DFT results

Calculations on the (100) surface of CaAg2GaS4 (I-42m) (13.6 Å film) with HISS yield a theoretical VBM–CBM gap of 0.00 eV.

With DFT (r2SCAN), we obtain for the (001) surface of Mg2La8In (C2/m) (22.8 Å film) a theoretical VBM–CBM gap of 0.00 eV.

With hybrid DFT (HSE06), we obtain for GaIn4As5(11-20) (No. 160) (film thickness 4.2 Å) a theoretical VBM–CBM gap of 2.22 eV. In the lab, In0.8Ga0.2As (alloy, zinc blende, F-43m) shows a band gap of 0.56 eV (film, 77 K, photoluminescence).

Calculations on Ru6Nb2TaTi3(10-10) (No. 164) (film thickness 11.4 Å) with hybrid DFT (HSE06) yield a theoretical VBM–CBM gap of 0.00 eV.

With PBEsol+DMFT, we obtain for Zn2CoMn (No. 47) a theoretical VBM–CBM gap of 0.00 eV.

Calculations on CdAg2GeTe3S (No. 1) with mTASK yield a theoretical VBM–CBM gap of 1.09 eV.

Calculations on NiIrCaP2(100) (No. 119) (film thickness 9.9 Å) with DFT (r2SCAN) yield a theoretical VBM–CBM gap of 0.00 eV.

Calculations on Mn2Hg5 (P4/mbm) with PBEsol+DMFT yield a theoretical VBM–CBM gap of 0.00 eV.

Calculations on MnSbS2Cl(010) (No. 62) (film thickness 5.7 Å) with DFT (r2SCAN) (remark: not the ground state) yield a theoretical VBM–CBM gap of 0.50 eV.

With HSE12s, we obtain for Co3Ta(100) (No. 139) (film thickness 3.6 Å) a theoretical VBM–CBM gap of 0.00 eV.

With DFT-PBEsol, we obtain for GaAu2La2(100) (No. 127) (film thickness 7.9 Å) a theoretical VBM–CBM gap of 0.00 eV.

With hybrid DFT (HSE06), we obtain for Ta2Pd4Au3 (C2/m) a theoretical VBM–CBM gap of 0.00 eV.

With hybrid DFT (HSE06), we obtain for a (001) film of Sc2Zr2N3 (about 11 Å thick (on the ordered crystal's own axes)) a theoretical VBM–CBM gap of 0.00 eV.

With hybrid DFT (HSE06), we obtain for SnZrScC(11-20) (No. 187) (film thickness 6.7 Å) a theoretical VBM–CBM gap of 0.00 eV.

Calculations on the (110) surface of MgCdSSe (P4/mmm) (16.3 Å film) with hybrid DFT (HSE06) yield a theoretical VBM–CBM gap of 0.83 eV.

With DFT (r2SCAN), we obtain for Fe4RuTi5(110) (No. 123) (film thickness 8.3 Å) a theoretical VBM–CBM gap of 0.00 eV.